compound & symmetry & case & theory & volume per atom [Å³/atom] & observed \\
\hline
CoSn2 & Fm-3m & +1% biaxial strain in the (001) plane & r2SCAN+rVV10+SOC & 19.3 & unstrained CoSn2 (I4/mcm): volume 18.42 Å³/atom (diffraction) \\
tetragonal BeGaAlSe$_4$ & I$\bar{4}$ & -1.6% (001) biaxial strain & DFT (r2SCAN) & 22.1 & - \\